Task: estimate the DFT-PBEsol result for CaPbZr2O6 (calcium lead zirconium oxide) (space group P4mm).
Answer: conduction-band effective mass 0.49 mₑ

Q: What does DFT-PBE give for ScCu2InO4 (scandium copper indium oxide) (space group P-3m1)?
A: The conduction-band effective mass is 0.48 mₑ.

Task: estimate the DFT-PBE result for cubic STO (started as Pm-3m).
Answer: cell volume per atom 12 Å^3/atom
When SrTiO3 (Pm-3m) is measured, the volume is 11.91 Å³/atom (diffraction).

Q: What does PET-MAD-S 1.6 (machine-learned potential) give for TaNbC2 (space group Cm)?
A: The lowest zone-center optical phonon frequency (negative if imaginary) is 63.53 1/cm.

Q: What does HSE06@PBE give for MgPbZrHfO6 (space group I-4)?
A: The calculated lowest direct band-gap energy E_dir is 4.597 eV.

Task: estimate the PBEsol+D3 result for Mg2HgSeTe2 (space group I-4m2).
Answer: formation enthalpy -0.7 eV atom⁻¹

Task: estimate the r²SCAN+rVV10 result for GaNbC2 (space group R3m).
Answer: cell volume per atom 13 Å^3/atom

Task: estimate the DFT (LDA) result for TiSeTe (space group P-6m2) (on the lattice of MoSeTe).
Answer: DOS near EF (about ±0.2 eV) 0.727 states/eV per atom

Task: estimate the DFT (LDA) result for potassium aluminum tetrafluoride (space group I-4m2).
Answer: formation enthalpy -3.4 eV atom⁻¹

Task: estimate the DFT-PBEsol result for spinel zinc thiochromite (space group Fd-3m) (on the lattice of ZnAl2S4).
Answer: average nearest-neighbour interatomic distance 2.358 Å and average Cr-site bond length (6 nearest neighbors) 2.392 Å

Q: What does DFT-PBE give for berlinite (AlPO4) (space group P3221)?
A: The conduction-band effective mass is 0.51 mₑ.

Task: estimate the DFT (LDA) result for platinum ditelluride (space group P-3m1).
Answer: cell volume per atom 24 Å^3/atom
Experimentally, it has a volume of 24.43 Å³/atom (diffraction).

Task: estimate the DFT-PBEsol result for intermetallic TiRu2Al (space group Fm-3m) (on the lattice of TiNi2Al).
Answer: B0 344 GPa

Task: estimate the TPSS result for Pt2Sb (platinum antimonide) (space group P4/nmm).
Answer: DOS near EF (about ±0.2 eV) 0.468 states/eV per atom

Task: estimate the DFT-PBE result for ordered WGe0.6Si1.4 (space group Fmm2) (+2.25% biaxial strain in the (001) plane, other dimensions held).
Answer: DOS near EF (about ±0.4 eV) 0.183 states/eV per atom, strain energy 20.80 meV per atom and mean in-plane stress (negative in compression) 10.03 GPa

Q: What does DFT (LDA) give for a two-dimensional structure of TiSnS2Se2?
A: The formation enthalpy is -0.7 eV atom⁻¹.